DFT results

B₂CoW₂ (#71), uniaxial strain ε = -0.5% along [100]
functional: PBEsol
a-axis length: 3.148 angstrom
b-axis length: 4.535 angstrom
length of lattice vector c: 7.060 angstrom
mass per unit volume: 14.77 g cm⁻³
average distance from each atom to its closest neighbor: 2.090 angstrom
shortest center-to-vertex distance in the B coordination polyhedron: 1.877 angstrom
observed: B2CoW2 (Immm): a = 3.177 Å (quoted experimental cell, on the paper's own axes)

Hf₂Se₆V, two-dimensional (2D) nanosheet, strained +1% along both in-plane axes
functional: WC
E_vac − EF: 5.59 eV

BaF₁₀MnSr₂ (#63)
functional: r²SCAN
largest atomic spin magnetic moment: 2.980 μ_B

Ni₉PdPt₂ (#65)
functional: PET-OMat-S (machine-learned potential)
lowest ω_opt(Γ) (< 0 if imaginary): 80.64 1/cm

InO₃Sc (#194), +0.5% biaxial strain parallel to (0001)
functional: PBEsol
calculated E_gap: 2.31 eV

MoN₂Ti (#187)
functional: PET-OMat-S (machine-learned potential)
bulk modulus K: 293 GPa

Co2Al5 (P63/mmc), +2.4% biaxial strain in the (0001) plane, other dimensions held
functional: PBEsol
average distance from each atom to its closest neighbor: 2.409 angstrom
shortest center-to-vertex distance in the Al coordination polyhedron: 2.363 angstrom
longest center-to-vertex distance in the Al coordination polyhedron: 3.163 angstrom

CdSSe₂Zn₂ (#156)
functional: PBEsol
remark: doubtful
⟨ε∞⟩: 7.131

Li₂Se₂V (#115), spin polarization neglected
functional: LAK
calculated E_gap: 0.00 eV

ordered Hg₀.₅Zn₀.₅S (#156)
functional: PBE
Debye temperature from elastic constants: 223.8 K

Ge₂SrZn₂ (#139), uniaxial strain ε = +1% along [100]
functional: r²SCAN
length of lattice vector c: 10.50 angstrom
mass per unit volume: 5.931 g cm⁻³
average distance from each atom to its closest neighbor: 2.717 angstrom
shortest center-to-vertex distance in the Zn coordination polyhedron: 2.577 angstrom
longest center-to-vertex distance in the Zn coordination polyhedron: 2.596 angstrom
mean lateral strain ε_lat: -0.259 %
observed: unstrained Ge2SrZn2 (I4/mmm): a = 4.37, c = 10.61 Å

CdSb₂Sn (#122)
functional: LDA
remark: doubtful
elastic constant C44: 25.99 GPa
Poisson's ratio (Voigt–Reuss–Hill average): 0.307
polycrystalline longitudinal sound velocity: 3.523 km s⁻¹
S-wave velocity of the polycrystalline material: 1.858 km s⁻¹
Debye temperature from elastic constants: 192.4 K

AlN, two-dimensional (2D) nanosheet
functional: PBE
conduction band minimum below the vacuum level: 2.42 eV

ordered Zr₀.₅Ti₀.₅Ge₀.₅Si₁.₅ (#5), +2% biaxial strain parallel to (001)
functional: SevenNet-0 (machine-learned potential)
cell volume per atom: 16.3 Å³/atom

Ag₃Au₃Sn₂ (#38), -2.4% biaxial strain parallel to (001)
functional: MACE-MPA-0 (machine-learned potential)
E_strained − E_unstrained: 4.099 meV per atom
half-trace of the in-plane stress tensor (compression negative): -1.399 GPa

Hf₂O₇Pb₃ (#139)
functional: PBEsol
calculated E_gap: 2.02 eV

As₅SbSe₂Te₇ (#156)
functional: LDA
remark: doubtful: the gap is so narrow that the bands may be crossed or inverted
calculated direct band gap: 0.087 eV

N₂NbTi (#187), lattice parameters set to TiMoN₂ values
functional: PBE
density of states within about 0.2 eV of the Fermi energy: 0.575 states/eV per atom
mean magnitude of the group velocity on the Fermi surface: 2.566 10⁵ m/s

AuInSe₂ (#156)
functional: PBE
lowest ω_opt(Γ) (< 0 if imaginary): 24.92 1/cm

Sn3Ge3N8 (R-3m)
functional: r2SCAN+D3(BJ)-ATM
cell volume per atom: 11.4 Å³/atom

In₂O₃ (#62)
functional: LAK
remark: doubtful: it includes the strain energy of another functional's geometry
energy difference ΔE with respect to the R3̄c phase: 225.6 meV per atom

O₈Si₃Ti (#12), +1.5% biaxial strain parallel to (010)
functional: PBE
calculated E_gap: 1.86 eV

Co₃Rh (#187)
functional: PBE
magnetization M: 1.39 μB per atom

ordered Zr₀.₅Ti₀.₅N (#166)
functional: r²SCAN
cell volume per atom: 10.8 Å³/atom

Pt₂S₂SeSnTe₃, two-dimensional (2D) nanosheet, ε = +2.4% along the shortest lattice translation, zero transverse strain
functional: r²SCAN
average distance from each atom to its closest neighbor: 2.538 angstrom
thickness excluding van der Waals radii: 3.174 angstrom
shortest center-to-vertex distance in the S coordination polyhedron: 2.414 angstrom
longest center-to-vertex distance in the S coordination polyhedron: 2.598 angstrom

Mn₃Sn₂V₃ (#6), under 5 GPa pressure
functional: PBEsol
a-axis length: 5.242 angstrom
b-axis length: 4.222 angstrom
length of lattice vector c: 5.337 angstrom
mass per unit volume: 8.501 g cm⁻³
average distance from each atom to its closest neighbor: 2.407 angstrom
shortest center-to-vertex distance in the V coordination polyhedron: 2.264 angstrom

CdS (#216), lattice parameters set to CdSe values
functional: GW (G₀W₀@PBE)
calculated direct band gap: 1.476 eV
observed: unstrained CdS (sphalerite, F-43m): band gap = 2.4 eV

ordered Sn₀.₅Ge₀.₅ (#186)
functional: PBE
a-axis length: 4.381 angstrom
length of lattice vector c: 7.202 angstrom
mass per unit volume: 5.309 g cm⁻³
average distance from each atom to its closest neighbor: 2.685 angstrom

BrI₂Rb₃ (#123)
functional: HSE06@PBE
calculated E_gap: 4.38 eV

AgBiO₂ (#166)
functional: PBEsol
mass per unit volume: 9.696 g cm⁻³
average distance from each atom to its closest neighbor: 2.439 angstrom
a-axis length: 3.575 angstrom
length of lattice vector c: 16.19 angstrom
mean distance d_avg of the 6 nearest atoms from the Ag site: 2.524 angstrom

CHfN₅V₅ (#156), biaxially strained by -3.6% in the (0001) plane, cell otherwise fixed
functional: MACE-MPA-0 (machine-learned potential)
E_strained − E_unstrained: 48.44 meV per atom
half-trace of the in-plane stress tensor (compression negative): -24.50 GPa

MgO₃Zn₂ (#156), -1.5% biaxial strain parallel to (0001)
functional: HSE06@PBE
calculated direct band gap: 2.974 eV
observed: MgO3Zn2 (alloy, P63mc): band gap = 3.99 eV (film, optical transmission)